Computed values

compound  symmetry  case  method  remark  result  experimental value
Ga  R-3m  -0.75% biaxial strain in the (0001) plane  hybrid DFT (HSE06)  -  DOS near EF (about ±0.4 eV) 0.158 states/eV per atom  -
In₃Al₃P₂As₄  P3m1, no. 156  (0001)-plane biaxial strain: +1.5%, cell clamped out of plane  SevenNet-l3i5 (machine-learned potential)  -  strain-induced change in total energy 4.857 meV atom⁻¹; average in-plane normal stress (+ tensile, − compressive) 1.979 GPa  -
PbGe₃O₈  C2/m, no. 12  uniaxial [010] strain of +0.8%  DFT (r2SCAN)  -  cell volume per atom 10 A^3/atom  -
LaPd4Al3  R-3m  -  OFR2  -  DOS near EF (about ±0.2 eV) 0.475 states/eV per atom  -
Co₂Pt₄AuPd  P4mm, no. 99  -  HSE12  -  calculated E_gap 0.0 eV  -
Si3GeC4  Cm  Cm order with 33% unlike pairs  PET-MAD-S 1.6 (machine-learned potential)  -  cell volume per atom 11 A^3/atom  -
SnPbMg₂Se₂Te₂  P3m1, no. 156  (0001) plane strained biaxially by -1%  DFT-PBEsol  -  photon energy at which the absorption coefficient reaches 10 μm⁻¹ 1.984 eV; reflectance at 589 nm 39.10 %; refractive index at 589 nm 4.217; Im(ñ) at 589 nm 0.694; refractive index at 193 nm 1.363; Im(ñ) at 193 nm 1.985  -
B2 MgO  -  -  DFT (r2SCAN)  -  calculated E_gap 3.5 eV  MgO (rock-salt, Fm-3m): band gap 7.8 eV (approximate)
AlNbF₈  Amm2, no. 38  -  r2SCAN+D3(BJ)  -  median energy of optical excitations 11.55 eV  -
SnSTe  R3̄m, no. 166  -  LAK  -  DOS near EF (about ±0.2 eV) 0.209 states/eV per atom  -
ZnZrPd2  P63/mmc  -  PET-OMAD-S (machine-learned potential)  -  B0 143 GPa  -
PbCdSSe  P2/m, no. 10  -  DFT (r2SCAN)  -  calculated E_gap 0.0 eV  -
K2TiFCl4  P4/mmm  -  DFT (LDA)  -  net magnetic moment μ 0.1 μB/atom  -
Ni₅GaP  P4/mmm, no. 123  (100) plane strained biaxially by +2%  DFT-PBEsol  -  DOS near EF (about ±0.2 eV) 0.196 states/eV per atom; strain-induced change in total energy 7.966 meV atom⁻¹; average in-plane normal stress (+ tensile, − compressive) 5.529 GPa  -
CaCu₂O₂  I4₁/amd, no. 141  -  DFT-PBEsol  -  cell volume per atom 13 A^3/atom  -
Co₂AuSn  P4/mmm, no. 123  -  DFT-PBEsol  -  cell volume per atom 14 A^3/atom  -
TaRu7  Fm-3m  -  revTPSS  doubtful: it includes the strain energy of another functional's geometry  formation energy 0.0 eV atom⁻¹  -
CdTeMoO₆  P2₁2₁2, no. 18  -  GW (G₀W₀@r2SCAN)  -  calculated minimum direct band gap 4.911 eV  CdTeMoO6 (tetragonal, P-421m): band gap 3.59 eV
LaAgW₂O₈  I4̄, no. 82  uniaxial [110] strain of +0.5%  DFT-PBEsol  -  strain-induced change in total energy 0.042 meV atom⁻¹; axial stress under uniaxial loading (tensile positive) 0.292 GPa  -
HfSn₃S₆Se₂  P3m1, no. 156  -  r2SCAN+D3(BJ)  -  formation energy -0.9 eV atom⁻¹  -
Ni₈PdAuSn₂  P1̄, no. 2  at 7.5 gigapascals  DFT-PBEsol  -  cell volume per atom 12 A^3/atom  -
Ga₅Al₃Se₅S₃  P3m1, no. 156  at 6 gigapascals  r2SCAN+D3(BJ)  doubtful  conduction-band effective mass 0.70 m_0  -
In₂Li₂SrP₂  R3̄m, no. 166  -  MACE-MPA-0 (machine-learned potential)  -  cell volume per atom 23 A^3/atom  -
BAl₆N₆Sb  R3m, no. 160  -  MACE-MPA-0 (machine-learned potential)  without LO-TO splitting  top zone-centre optical mode 1055 cm-1  -
TaAu3  I4/mmm  -  hybrid DFT (HSE06)  -  calculated E_gap 0.0 eV  -
AlIn₂Se₃  P1, no. 1  uniaxial [010] strain of +1.2%  HSE06+D3  -  calculated E_gap 1.7 eV  -
TiCu₂Al  P4/mmm, no. 123  -  DFT (r2SCAN)  -  B0 140 GPa  -
Np  Im3̄m, no. 229  -  DFT (r2SCAN)  -  DOS near EF (about ±0.2 eV) 3.284 states/eV per atom; mean magnitude of the group velocity on the Fermi surface 2.951 10⁵ m/s  -
CdMg5S6  P3m1  -  PET-OMat-S (machine-learned potential)  -  cell volume per atom 24 A^3/atom  -
NbOCl₂  C2/m, no. 12  -  rev-vdW-DF2  -  cell volume per atom 20 A^3/atom  -
KSb  P2₁/c, no. 14  -  PET-OMAD-S (machine-learned potential)  -  formation energy -0.4 eV atom⁻¹  formation enthalpy -0.43 eV/atom (298 K, thermochemical tables)
PdAu₂InBi  P3m1, no. 156  -  hybrid DFT (HSE06)  -  formation energy -0.1 eV atom⁻¹  -